Calculated properties

Task: estimate the PBE result for Zr2CSn MAX phase in P63/mmc (+1.5% biaxial strain in the (0001) plane).
Answer: calculated band gap 0.0 eV

Task: estimate the r²SCAN+D3(BJ)-ATM result for pyrite-type RuSe<sub>2</sub>.
Answer: calculated band gap 0.5 eV
As measured, RuSe2 (Pa-3) has a band gap of 0.9 eV.

Task: estimate the PBE result for a 2D form of GdYBr<sub>6</sub> (in-plane ε<sub>xx</sub> = ε<sub>yy</sub> = -0.5%).
Answer: calculated band gap 2.3 eV

Q: What does PBE+D4 give for gray As in R-3m (under uniaxial strain of +1.2% in the [1-100] direction)?
A: The calculated band gap is 0.0 eV.
When unstrained As (grey amorphous) is measured, the band gap is 1.2 eV (300 K).

Q: What does GFN1-xTB (tight binding) give for ordered W<sub>0.25</sub>Mo<sub>0.75</sub>S<sub>2</sub> in Pmm2 (remark: doubtful: it relaxed to a cell whose proportions differ from the given one's by over 8%)?
A: The calculated band gap is 1.0 eV.

Q: What does LDA give for InAlO<sub>3</sub> in R3c (under uniaxial strain of +2% in the [1-100] direction, other dimensions fixed)?
A: The calculated band gap is 2.3 eV.

Task: estimate the AM05 result for Ba<sub>3</sub>ZrTi<sub>2</sub>O<sub>9</sub> in P4mm.
Answer: calculated band gap 1.8 eV

Q: What does optB86b-vdW give for HfSn2O6 in P-3m1?
A: The calculated band gap is 1.3 eV.

Task: estimate the GW (G₀W₀@PBE) result for NaHF<sub>2</sub> in R-3m.
Answer: calculated band gap 11.5 eV

Q: What does PBE give for Sr<sub>2</sub>ZrHfO<sub>6</sub> in Fm-3m?
A: The calculated band gap is 3.5 eV.

Q: What does HSE06@PBE give for ordered AlP<sub>0.75</sub>As<sub>0.25</sub> in Cm (under uniaxial strain of -1.2% in the [010] direction)?
A: The calculated band gap is 2.0 eV.

Q: What does PBEsol give for Pb<sub>2</sub>ZrRuO<sub>6</sub> in C2/m?
A: The calculated band gap is 0.0 eV.

Q: What does WC give for ZrOSe in F-43m (in the ZrOS lattice)?
A: The calculated band gap is 0.9 eV.

Q: What does HSE06 give for CdHgZnSe<sub>3</sub> in P3m1?
A: The calculated band gap is 1.0 eV.

Q: What does PBE give for ordered Pt<sub>3</sub>Ga<sub>0.5</sub>Al<sub>0.5</sub> in P4/mmm (at 1.5 GPa)?
A: The calculated band gap is 0.0 eV.

Q: What does HSE06@PBE give for ordered RuGe<sub>0.5</sub>Si<sub>0.5</sub> in P2<sub>1</sub> (remark: doubtful: the k-points may have missed a band edge, or a crossing of bands)?
A: The calculated band gap is 0.3 eV.
Experiment gives RuGe0.5Si0.5 (alloy, P213) a band gap of 0.2 eV (electrical transport).

Task: estimate the B3PW91 result for ordered Si<sub>0.5</sub>Ge<sub>0.5</sub> in Pmma.
Answer: calculated band gap 1.4 eV
When Si0.5Ge0.5 (alloy, amorphous) is measured, the optical gap is 1.43 eV (film, hydrogenated a-Si,Ge:H, about 50 at.% Ge, magnetron sputtered, Tauc plot).

Q: What does LDA give for ordered W<sub>0.5</sub>Mo<sub>0.5</sub>O<sub>3</sub> in P42<sub>1</sub>2?
A: The calculated band gap is 0.5 eV.

Q: What does PBE0 give for Cs2AgInCl6 double perovskite in Fm-3m?
A: The calculated band gap is 3.0 eV.

Q: What does r²SCAN+rVV10 give for Sn2GeSi in P-4m2 (-0.5% biaxial strain in the (001) plane)?
A: The calculated band gap is 0.3 eV.

Q: What does PBEsol give for TaVN<sub>2</sub> in Amm2?
A: The calculated band gap is 0.0 eV.

Task: estimate the PBE result for Pd4GeSi3 in Pmc21.
Answer: calculated band gap 0.0 eV

Task: estimate the PBE result for ordered CdTe<sub>0.75</sub>Se<sub>0.25</sub> in P-43m ([001], [110] shear strain component = +5.4%).
Answer: calculated band gap 0.5 eV

Q: What does HSE06@PBE give for Li2NbBiO6 in R-3 (+2.25% biaxial strain in the (0001) plane)?
A: The calculated band gap is 2.6 eV.

Task: estimate the PBE result for CdHgZn2S4 in P3m1 (-1% biaxial strain in the (0001) plane).
Answer: calculated band gap 0.7 eV

Task: estimate the PBE result for Nb<sub>2</sub>O<sub>5</sub> in Pbam (+1.5% equibiaxial strain in (001)).
Answer: calculated band gap 2.4 eV
As measured, unstrained Nb2O5 (amorphous) has a band gap of 3.4 eV.

Q: What does r2SCAN give for Bi<sub>3</sub>SbTe<sub>6</sub> in R3m?
A: The calculated band gap is 0.4 eV.

Q: What does TPSS give for Sn<sub>2</sub>HfTiO<sub>6</sub> in Pmm2 (in the Pb<sub>2</sub>HfTiO<sub>6</sub> lattice)?
A: The calculated band gap is 1.6 eV.

Task: estimate the HSE03 result for AsSbSe2Te in R3m (remark: doubtful).
Answer: calculated band gap 0.5 eV

Task: estimate the HSE06@PBE result for Al<sub>2</sub>PBr in R3m (in the Ga<sub>2</sub>PBr lattice).
Answer: calculated band gap 1.2 eV

Q: What does LAK give for InAl<sub>2</sub>F<sub>9</sub> in P4/mmm?
A: The calculated band gap is 5.5 eV.

Q: What does HSE06@PBE give for CdAs in Pbca (-0.8% equibiaxial strain in (001))?
A: The calculated band gap is 0.6 eV.